DFT results

r2SCAN meta-GGA run on Cs2MgMn2Te4 (P4_2/nnm) finished: theoretical Eg = 2.03 eV
HSE06 hybrid DFT run on LuThO2N (P3m1) finished: theoretical Eg = 4.35 eV
GGA-PBE run on GdPt (Pnma) finished: mean atomic volume = 23.0 Å3/atom; vs expt.: volume = 22.25 Å³/atom (diffraction)
r2SCAN meta-GGA run on Ti4MoC5 (I4/m) finished: theoretical density = 5.71 g/cm^3, cohesion energy = 7.07 eV per atom, DOS(EF) = 0.28 per eV per atom